Computed values

LDA predicts that BaNi2P2 (space group I4/mmm, #139) has a density of states within about 0.2 eV of the Fermi level of 0.737 states/eV per atom.

In experiments on Al0.75Ga0.25N (alloy, wurtzite, P63mc), the band gap is 5.25 eV (film, 300 K, deep-UV photoluminescence). HSE06 gives GaAl3N4 (space group P-43m, #215) (at a pressure of 8 GPa) a calculated smallest direct gap of 4.688 eV.

r2SCAN+rVV10 gives Bi5SbSe3Te3 (space group P3m1, #156) a bulk modulus of 34 GPa.

GGA-PBEsol predicts that indium metal (space group Im-3m, #229) has a density of states within about 0.2 eV of the Fermi level of 0.465 states/eV per atom, a mean Fermi velocity of 14.96 10⁵ m/s, an elastic constant C11 of 43.08 GPa, an elastic constant C12 of 44.64 GPa and an elastic constant C44 of 11.63 GPa.